* Si3C2 (No. 166), neutral vacant carbon site (site 2 of 2), 40-atom cell, Si-rich growth conditions: r²SCAN+rVV10 (remark: doubtful: it includes the strain energy of another functional's geometry) defect formation energy 3.77 eV
* TiTaSi2 (No. 166), (11-20) surface plane, 5.4 Å thick film: rev-vdW-DF2 work function φ 4.69 eV
* Mg4S2SeTe (P3m1), (11-20) surface, 10.5 Å film: HSE06 electron affinity 2.95 eV
* LaNiSi2 (No. 63), (001) surface plane, 4.1 Å thick film: PBE calculated bandgap 0.00 eV
* HfZrO4, (010) film, about 7 Å thick ({100} on the underlying tetragonal axes), with Se for the outermost O: PBEsol E_vac − E_VBM 4.49 eV
* ZnP2 (P41212): PBEsol calculated bandgap 1.34 eV; vs measured: band gap 2.14 eV (300 K, indirect absorption edge)
* Hf2TiN3 (No. 155): SevenNet-0 (machine-learned potential) alloy formation enthalpy from the P-6m2 parent compounds TiN and HfN -10.80 meV atom⁻¹
* B2 ruthenium aluminide, (110) surface plane, 17.0 Å thick film: PBE work function φ 4.71 eV
* Ge2Bi3SbTe8 (No. 6), 2D sheet, 2 monolayers: LDA (remark: doubtful) electron affinity 4.47 eV
* MoCrAl (No. 107), neutral vacant chromium site, simulation box of 27 atoms: PBE (remark: doubtful) mean outward NN displacement Δr around the defect -0.023 Å, max. displacement of host atoms 0.121 Å
* RuVO4 (No. 65), (010) surface plane, 9.9 Å thick film: r²SCAN average DOS within approximately ±0.2 eV of the Fermi level 0.662 states/eV per atom
* Y3BiO4Cl4, 2D sheet: RPBE (remark: doubtful: it includes the strain energy of another functional's geometry) E_form -2.47 eV atom⁻¹
* YRu2P2 (No. 139), (100) surface plane, 6.0 Å thick film: PBEsol average nearest-neighbour interatomic distance 2.423 Å, geometric slab thickness excluding atomic radii 4.137 Å, minimum distance between any two atoms 2.254 Å
* FeNiB2 (Pmn21): PBEsol lattice parameter a 3.070 Å, b 5.097 Å, length of lattice vector c 3.931 Å, theoretical density 7.351 g/cm3, average nearest-neighbour interatomic distance 1.959 Å, minimum distance between any two atoms 1.852 Å
* W3GeSi5 (No. 42): SevenNet-l3i5 (machine-learned potential) E_form -0.28 eV atom⁻¹
* W4S3Te5 (No. 6), tantalum substitutional on tungsten (site 3 of 4), dopant: Ta, 25%: r²SCAN+D3(BJ) lattice parameter a 6.070 Å, b 3.340 Å, length of lattice vector c 14.32 Å, ⟨d⟩ from the doped site to its 8 NNs 2.750 Å, per-atom volume change ΔV/V_0 0.795 %
* PtPdGeSi (No. 31), (100) surface plane, 3.6 Å thick film: PW91 (remark: doubtful: it includes the strain energy of another functional's geometry) surface formation energy 0.87 J/m^2
* WMoS3Se (No. 156): r²SCAN+rVV10 calculated largest gap near E_F 0.843 eV, calculated occupied-unoccupied gap 0.843 eV
* alpha-Sn (Fd-3m): PBE average DOS within approximately ±0.4 eV of the Fermi level 0.106 states/eV per atom, maximum phonon frequency at Γ (simulation cell) 174.1 cm⁻¹
* PtPdTe2Se2 (No. 6): PBE+D3(BJ) mean interlayer spacing ⟨d⟩ 4.874 Å
* Ge3C (No. 186), neutral vacant germanium site (next to 1 C), 32-atom cell, C-rich growth conditions: revTPSS (remark: doubtful: it includes the strain energy of another functional's geometry) defect formation energy 0.78 eV
* TiTaMo2Si8 (C222): PET-OMat-S (machine-learned potential) compression modulus 181 GPa
* TiVGe2Si2 (No. 22), neutral antisite germanium on the titanium sublattice, simulation box of 36 atoms: r²SCAN mean outward NN displacement Δr around the defect 0.069 Å, max. displacement of host atoms 0.128 Å
* ScInN2 (No. 166), (11-20) surface plane, 14.8 Å thick film: r²SCAN average nearest-neighbour interatomic distance 2.200 Å, geometric slab thickness excluding atomic radii 12.95 Å, minimum distance between any two atoms 2.074 Å